Simulation summary

r²SCAN+rVV10 predicts that Sn2Mo2SSe7 (P3m1) (remark: without LO-TO splitting) has a highest zone-center phonon frequency of 381 cm⁻¹.
rVV10 gives tetragonal Cl4 N1 Re1 (I4) (2 GPa) (remark: without LO-TO splitting) a highest zone-center phonon frequency of 976 cm⁻¹.
PBEsol predicts that monoclinic Cl5 In1 K2 (C2) (remark: without LO-TO splitting) has a highest zone-center phonon frequency of 292 cm⁻¹.
PBEsol gives K2CaSnS4 (P2/m) (remark: without LO-TO splitting) a highest zone-center phonon frequency of 282 cm⁻¹.
LDA gives monoclinic Al1 Co1 Si1 (P2_1/m) (remark: without LO-TO splitting) a highest zone-center phonon frequency of 465 cm⁻¹.
MACE-MPA-0 (machine-learned potential) predicts that tetragonal Au1 Cu1 Sn1 (I4/mmm) (remark: without LO-TO splitting) has a highest zone-center phonon frequency of 159 cm⁻¹.
r²SCAN predicts that hexagonal ordered CaSe0.5Te0.5 (P-6m2) (remark: without LO-TO splitting) has a highest zone-center phonon frequency of 219 cm⁻¹.
SevenNet-l3i5 (machine-learned potential) gives rhombohedral Be2 Cd1 Se5 Zn2 (R3m) (remark: without LO-TO splitting) a highest zone-center phonon frequency of 525 cm⁻¹.
r²SCAN+D4 gives tetragonal ordered Cs0.25K0.25Rb0.5NaTe (I4mm) (remark: without LO-TO splitting) a highest zone-center phonon frequency of 192 cm⁻¹.
MACE-MPA-0 (machine-learned potential) gives cubic Mn1 Ni7 (Fm-3m) (remark: without LO-TO splitting) a highest zone-center phonon frequency of 284 cm⁻¹.
PBEsol predicts that rhombohedral Al2 Ge1 O6 Zn1 (R3) (using the Sc2ZnGeO6 cell parameters) (remark: without LO-TO splitting) has a highest zone-center phonon frequency of 581 cm⁻¹.
r²SCAN+D3(BJ) gives trigonal ordered In0.5Ga0.5Te (P3m1) (ε_biax = +2.4% in the (0001) plane, all other strains zero) (remark: without LO-TO splitting) a highest zone-center phonon frequency of 240 cm⁻¹.
r²SCAN predicts that trigonal Bi1 Ga1 O6 W1 (P312) (remark: without LO-TO splitting) has a highest zone-center phonon frequency of 795 cm⁻¹.
PBEsol gives tetragonal Hf1 In4 Ta1 (P4/mmm) (-1% (001) biaxial strain) (remark: without LO-TO splitting) a highest zone-center phonon frequency of 171 cm⁻¹.
r²SCAN predicts that Sr6SiGeO2 (Imm2) (at 2 GPa) (remark: without LO-TO splitting) has a highest zone-center phonon frequency of 372 cm⁻¹.
PET-MAD-S 1.6+D3(BJ) (machine-learned potential) gives monoclinic C2 F6 S1 (P2_1/m) (remark: without LO-TO splitting) a highest zone-center phonon frequency of 1784 cm⁻¹.
PBEsol gives tetragonal Al1 Pt1 Rh2 (P4/mmm) (remark: without LO-TO splitting) a highest zone-center phonon frequency of 262 cm⁻¹.
r²SCAN predicts that tetragonal Hg1 Na1 S4 Sb1 (I-4) (remark: without LO-TO splitting) has a highest zone-center phonon frequency of 374 cm⁻¹.
r²SCAN gives Y2AgAuTe (P-6m2) (at 6 GPa) (remark: without LO-TO splitting) a highest zone-center phonon frequency of 215 cm⁻¹.
r²SCAN predicts that rhombohedral ordered Ge0.5Sn0.5S0.5Se0.5 (R-3m) (remark: without LO-TO splitting) has a highest zone-center phonon frequency of 233 cm⁻¹.
r²SCAN predicts that rhombohedral As1 Ba3 H3 P2 Zn3 (R3) (remark: without LO-TO splitting) has a highest zone-center phonon frequency of 1181 cm⁻¹.
r²SCAN predicts that tetragonal Ca1 Cl4 Cu2 (P-42m) (remark: without LO-TO splitting) has a highest zone-center phonon frequency of 279 cm⁻¹.
PBEsol predicts that zinc-blende AlP (F-43m) (-1.5% biaxial strain in the (111) plane) (remark: without LO-TO splitting) has a highest zone-center phonon frequency of 446 cm⁻¹. When unstrained AlP (F-43m) is measured, the zone-centre TO phonon is 54.6 meV (300 K).
r²SCAN+D3(BJ) gives trigonal Hf2 S1 Se5 Sn1 (P3m1) (remark: without LO-TO splitting) a highest zone-center phonon frequency of 301 cm⁻¹.
EAM (force field) predicts that Zr2PdAl3 (R-3m) (remark: doubtful: it relaxed to a cell whose proportions differ from the given one's by over 8%; without LO-TO splitting) has a highest zone-center phonon frequency of 388 cm⁻¹.
HSE06 predicts that Pd2AgZn (Fm-3m) (at 12 GPa) (remark: without LO-TO splitting) has a highest zone-center phonon frequency of 224 cm⁻¹.
r²SCAN predicts that RbN3 (R-3m) (remark: without LO-TO splitting) has a highest zone-center phonon frequency of 2206 cm⁻¹. Experimentally, RbN3 (I4/mcm) has a highest zone-centre phonon of 2008 cm⁻¹ (infrared).
rigid-ion Morse (force field) gives brookite TiO2 (remark: without LO-TO splitting) a highest zone-center phonon frequency of 863 cm⁻¹. Experimentally, TiO2 (rutile, P42/mnm) has a highest zone-centre phonon of 826 cm⁻¹ (Raman-active B2g mode).
PBEsol gives rhombohedral C2 V2 W1 (R-3m) (using the TiV2C2 cell parameters) (remark: without LO-TO splitting) a highest zone-center phonon frequency of 677 cm⁻¹.
Stillinger-Weber (force field) gives tetragonal Cd1 S1 Te2 Zn2 (I-4m2) (remark: without LO-TO splitting) a highest zone-center phonon frequency of 405 cm⁻¹.
HSE06 gives W2IrCo (I4/mmm) (remark: without LO-TO splitting) a highest zone-center phonon frequency of 254 cm⁻¹.
vdW-DF2 predicts that tetragonal Cu2 Ga3 Ta1 (P4/mmm) (remark: without LO-TO splitting) has a highest zone-center phonon frequency of 176 cm⁻¹.